First-principles data

## ordered Mg0.25Zn0.75O (P3m1, #156)
DFT-PBEsol results
lattice parameter a: 3.246 Å
c-axis lattice parameter: 10.35 Å
ρ: 5.001 g/cm3
⟨d_NN⟩: 1.970 Å
shortest Mg–neighbor distance in the first coordination shell: 1.961 Å
distance from Mg to its farthest first-shell neighbor: 1.986 Å

## Ge4Se3Te (Pm), -3% biaxial strain in the (001) plane
vdW-DF-cx results
energy relative to the unstrained structure: 16.01 meV/atom
mean in-plane stress σ_∥ (positive = tensile): -3.603 GPa

## Ba2TiNbS6 (P-3m1, #164)
r2SCAN+rVV10 results
remark: doubtful
DOS near E_F (about ±0.2 eV): 0.100 states/eV per atom

## Ba3Ti2SnO9 (P4/mmm, #123), pressure: 12 GPa
DFT-PBE results
lattice parameter a: 3.993 Å
c-axis lattice parameter: 11.94 Å
ρ: 6.718 g/cm3
⟨d_NN⟩: 2.138 Å
shortest Ti–neighbor distance in the first coordination shell: 1.939 Å
distance from Ti to its farthest first-shell neighbor: 1.996 Å

## YInB2N4 (Cm, #8), pressure: 5 GPa
DFT-PBE results
remark: without LO-TO splitting
highest-frequency Γ mode without LO–TO splitting: 1262 cm-1

## LiCu7O4 (C2/m, #12)
DFT-PBEsol results
softest optical mode frequency at q = 0 (negative if unstable): 35.30 cm-1

## Ni2In-type FeNiGe, +2.4% isotropic strain within the (11-20) plane
DFT (LDA) results
remark: doubtful
energy relative to the unstrained structure: 10.04 meV/atom
mean in-plane stress σ_∥ (positive = tensile): 5.598 GPa

## ordered In0.6Ga0.4P0.2As0.8 (R3m, #160)
PET-OMat-S (machine-learned potential) results
compression modulus: 53 GPa

## ZrTaCN (P3m1, #156)
r2SCAN+rVV10 results
DOS near E_F (about ±0.2 eV): 0.199 states/eV per atom
average Fermi velocity: 5.428 10⁵ m/s

## ordered In0.6Al0.4Sb (Imm2, #44)
DFT-PBEsol results
E_f: -0.09 eV atom⁻¹

## NiO (F-43m, #216)
DFT-PBE results
remark: doubtful
average volume per atom: 11.3 A^3/atom
experiment: NiO (Fm-3m): volume = 9.08 Å³/atom (diffraction)

## ZrSiC2 (P3m1, #156)
DFT-PBE results
C13: 96.79 GPa
C33: 322.2 GPa
C44: 2.64 GPa
ν_H: 0.405